Compound & Symmetry & Case & Method & Result & experiment \\
\hline
TaGe2 & P6222 & +2.25% biaxial strain in the (0001) plane & PBEsol & a-axis lattice constant 5.055 Å; cell length c 6.688 Å; density 10.98 g/cc; average nearest-neighbor distance ⟨d$_{NN}$⟩ 2.659 Å; shortest Ge–neighbor distance in the first coordination shell 2.654 Å; longest Ge–neighbour distance in the first coordination sphere 2.938 Å & unstrained TaGe2 (CrSi2 type, P6222): a = 4.948 Å, density 11.392 g/cm³ (X-ray density) \\
ordered Si$_{1.5}$Ge$_{0.5}$C & #156 & pressure: 10 GPa & PBEsol & a-axis lattice constant 2.988 Å; cell length c 18.90 Å; density 4.112 g/cc; average nearest-neighbor distance ⟨d$_{NN}$⟩ 2.003 Å; shortest Ge–neighbor distance in the first coordination shell 2.402 Å; longest Ge–neighbour distance in the first coordination sphere 2.988 Å & - \\
Ga$_5$InAs$_3$Sb$_3$ & #8 & - & PBEsol & a-axis lattice constant 15.66 Å; unit-cell edge length b 4.206 Å; cell length c 10.01 Å; density 5.514 g/cc; average nearest-neighbor distance ⟨d$_{NN}$⟩ 2.521 Å; conventional-cell β 105.8 deg & - \\
WTiO$_5$ & #31 & uniaxial [010] strain of +2% & PBE & a-axis lattice constant 3.796 Å; unit-cell edge length b 4.018 Å; cell length c 12.59 Å; density 5.390 g/cc; average nearest-neighbor distance ⟨d$_{NN}$⟩ 1.800 Å; shortest O–neighbor distance in the first coordination shell 1.677 Å & - \\
SnPbSSe & #38 & uniaxial [100] strain of -0.8% & rev-vdW-DF2 & a-axis lattice constant 4.256 Å; unit-cell edge length b 4.228 Å; cell length c 11.76 Å; density 6.857 g/cc; average nearest-neighbor distance ⟨d$_{NN}$⟩ 2.726 Å; shortest Se–neighbor distance in the first coordination shell 2.695 Å & - \\
ZrPtSi2 & Pmc21 & - & PBEsol & a-axis lattice constant 3.045 Å; unit-cell edge length b 6.918 Å; cell length c 6.133 Å; density 8.803 g/cc; average nearest-neighbor distance ⟨d$_{NN}$⟩ 2.547 Å & - \\
hexagonal-diamond Ge & - & - & PBE & a-axis lattice constant 4.064 Å; cell length c 6.697 Å; density 5.037 g/cc; average nearest-neighbor distance ⟨d$_{NN}$⟩ 2.492 Å & Ge (P63/mmc): a = 3.986, c = 6.577 Å (nanostructure, synchrotron X-ray diffraction); Ge (phase not stated): density 5.33 g/cm³ (77 K) \\
WMoReS6 & - & sheet, +2.4% uniaxial strain in its plane, at right angles to a shortest lattice vector & r2SCAN & a-axis lattice constant 3.153 Å; unit-cell edge length b 17.20 Å; average nearest-neighbor distance ⟨d$_{NN}$⟩ 2.392 Å; thickness t measured between outermost atomic centres 3.115 Å; shortest W–neighbor distance in the first coordination shell 2.412 Å; longest W–neighbour distance in the first coordination sphere 2.417 Å & - \\